DFT results

Q: What does MACE-MPA-0 (machine-learned potential) give for BaSr3Sc2Nb2O12 in P4mm (remark: doubtful: the cell and its end members may not have kept one structure)?
A: The mixing enthalpy with respect to P4/mmm Ba2ScNbO6 and P4/mmm Sr2ScNbO6 is -0.661 meV per atom.

Q: What does r2SCAN give for AlBAs2 (11-20) in R3m (9.2 Å thick)?
A: The EA is 4.51 eV.

Q: What does vdW-DF-cx give for rocksalt tantalum carbide (110) in Fm-3m (11.1 Å thick)?
A: The DOS within ~0.2 eV of EF is 0.367 states/eV per atom.

Task: estimate the PBEsol result for neutral antisite Bi on the Te sublattice (site 7 of 9) in a sheet of Bi5SbTe9 (vs. pure elements, 30 atoms/cell).
Answer: defect formation energy 1.17 eV

Q: What does PBE give for the (11-20) surface of YScInN3 in P3m1 (5.0 Å film)?
A: The ionisation energy is 3.57 eV.

Q: What does PET-OMAD-S (machine-learned potential) give for the (100) surface of Zr4PtZn in C2/m (10.9 Å film)?
A: The E_surf is 1.99 J m⁻².

Q: What does PBEsol give for GaNi2CeAs in Fmm2?
A: The a-axis lattice constant is 5.748 Å, the b-axis length is 5.752 Å, the c lattice constant is 9.702 Å, the mass density is 8.328 g/cm^3, the average nearest-neighbor distance is 2.498 Å and the average nearest-neighbor distance around As (CN = 5) is 2.374 Å.

Q: What does PBE give for the neutral Sr vacancy in ordered Ba0.5Sr0.5F2 in R-3m (vs. pure elements, 24 atoms/cell)?
A: The defect formation energy is 13.36 eV.

Task: estimate the PBEsol result for FeTi (110) in Pm-3m (6.2 Å thick) (remark: doubtful).
Answer: DOS within ~0.2 eV of EF 1.097 states/eV per atom

Task: estimate the PBE result for ZrCrN2 (110) in P4/mmm (8.8 Å thick) (remark: doubtful: it includes the strain energy of another functional's geometry).
Answer: E_surf 1.08 J m⁻²

Task: estimate the PBEsol result for Sb2ScFeO6 in R3m (remark: not the ground state).
Answer: direction-averaged hole mass mh (harmonic mean) 1.286 m_0 and largest local spin magnetic moment μ_spin 3.956 μB

Task: estimate the PBE result for rhodium (311) (8.0 Å thick).
Answer: DOS within ~0.2 eV of EF 1.737 states/eV per atom

Q: What does mBJ give for the neutral As vacancy in ZnNaAs in P4/nmm (periodic cell with 24 atoms) (remark: doubtful: the moment doesn't fit the electron count, so bands are partly filled on this k-mesh)?
A: The total spin magnetic moment of the cell is 0.780 μB and the largest local spin magnetic moment μ_spin is 0.051 μB.

Task: estimate the rVV10 result for PbSnO2 in I-4m2.
Answer: volume 19.7 Å^3/atom

Task: estimate the revPBE+D3 result for a sheet of Bi3SbTe6 in Pm (1 layer).
Answer: EA 3.91 eV

Task: estimate the HSE06@PBE result for a neutral P-on-Ga antisite (next to 2 N and 2 P) in Ga3Al3NP5 in Cm (36-atom cell).
Answer: computed maximum bandgap in the neighbourhood of the Fermi energy 1.129 eV and computed energy gap between occupied and unoccupied states 1.129 eV

Q: What does PBE give for the neutral As vacancy (site 3 of 7) in Al5GaInAs7 in P1 (periodic cell with 28 atoms) (remark: doubtful)?
A: The total spin magnetic moment of the cell is 0.164 μB and the largest local spin magnetic moment μ_spin is 0.023 μB.

Task: estimate the HSE06@PBE result for gallium nitride (10-10) (5.6 Å thick).
Answer: computed direct gap Eg,dir 3.100 eV
When bulk GaN (wurtzite, P63mc) is measured, the band gap is 3.5 eV.

Q: What does PBE give for Ge3Si2C3 in P3m1?
A: The a-axis lattice constant is 3.374 Å and the c lattice constant is 11.34 Å.

Q: What does PBEsol give for a neutral O vacancy (next to 1 Sn and 1 Ti) in Ba3SnTi2O9 in Cmm2 (30-atom cell, from the pure elements)?
A: The defect formation energy is 4.07 eV.

Task: estimate the optB88-vdW result for MoTaSe4 in Cm.
Answer: formation energy from the elements -0.74 eV atom⁻¹

Task: estimate the PBE+D3(BJ) result for an ultrathin sheet of 1T-platinum diselenide in P-3m1 (N = 5 layers).
Answer: vacuum work function 4.73 eV

Q: What does rev-vdW-DF2 give for a neutral Se vacancy (site 1 of 3) in Mo4SSe3Te4 in Pm (24-atom cell)?
A: The computed energy gap between occupied and unoccupied states is 0.030 eV.

Q: What does PBEsol give for the (010) surface of orthorhombic Cu2GeSe3 in Imm2 (17.8 Å film) (remark: doubtful)?
A: The DOS within ~0.2 eV of EF is 0.160 states/eV per atom.

Q: What does PBE give for In2ScLa3 (10-10) in P-3m1 (19.2 Å thick)?
A: The average nearest-neighbor distance is 3.257 Å, the film thickness t from the outermost nuclear positions is 17.65 Å and the minimum interatomic distance is 3.147 Å.

Task: estimate the PBEsol result for ordered CsPbCl1.5I0.5Br in Pmm2.
Answer: average electron effective mass 0.26 m_0

Task: estimate the PBE result for PdLi2O2 (010) in Immm (5.7 Å thick).
Answer: EA 3.25 eV

Q: What does optB88-vdW give for the (010) surface of Ta2O5 in Cmmm (19.7 Å film)?
A: The computed direct gap Eg,dir is 1.921 eV.
In the lab, bulk Ta2O5 (Amm2) shows a band gap of 4.0 eV (powder, diffuse reflectance).

Task: estimate the PBEsol result for an ultrathin sheet of ordered SnS0.5Se0.5.
Answer: computed band gap 0.92 eV

Q: What does HSE06@PBE give for wurtzite zinc selenide (10-10) in P6_3mc (6.9 Å thick)?
A: The ionisation energy is 6.33 eV.
When ZnSe (F-43m) is measured, the ionisation energy is 6.7 eV (approximate value).

Q: What does PBEsol give for ordered Hf0.5Zr0.5Si (010) in Pmc2_1 (15.7 Å thick)?
A: The E_surf is 2.54 J m⁻².

Q: What does PBEsol give for substitutional Ga on the Fe site (site 2 of 2) in Ni4Fe3 in R-3m (dopant: Ga, 8.33%)?
A: The DOS within ~0.4 eV of EF is 1.079 states/eV per atom, the spin polarization around the Fermi energy is -39.82 %, the total spin magnetic moment of the cell is 36.06 μB and the largest local spin magnetic moment μ_spin is 2.415 μB.